Simulation summary

| Compound | Symmetry | System | Theory | Remark | Result | observed |
|---|---|---|---|---|---|---|
| Co2 Ga3 Mg2 | #12 | -1% equibiaxial strain in (001) | r²SCAN | - | unit-cell parameter a 9.266 angstrom; lattice parameter b 3.690 angstrom; unit-cell parameter c 6.681 angstrom; crystal density 5.952 g cm⁻³; average nearest-neighbour interatomic distance 2.440 angstrom; d_min(Ga–first shell) 2.318 angstrom | - |
| Ag1 Cd2 Ga1 S4 | #31 | - | GGA-PBEsol | - | volume 22.9 Å³ per atom | volume 23.30 Å³/atom (293 K, diffraction) |
| Al1 Ga1 Pt2 Zr2 | #187 | under +4.5% shear between [1-100] and [0001] | PET-OMat-S (machine-learned potential) | - | E(ε) − E(0) 4.019 meV/atom; shear stress 1.671 GPa | - |
| Sn1 Te5 Zn4 | #44 | - | r²SCAN | - | calculated energy gap 1.08 eV | - |
| Cd4OS3 | Pmn21 | +1.5% uniaxial strain along [100] | GGA-PBEsol | - | CBM effective mass 0.09 m0 | - |
| Cu1 F1 S1 Sr1 | #129 | uniaxially strained by -3.6% along [001] | r²SCAN | doubtful | hole eff. mass (directional harmonic avg.) 1.045 m0 | - |
| CsCl-type BaO | Pm-3m | - | AFQMC | - | volume 18.1 Å³ per atom | - |
| InNiSb | F-43m | - | MS2 | - | formation energy per atom -0.20 eV per atom | - |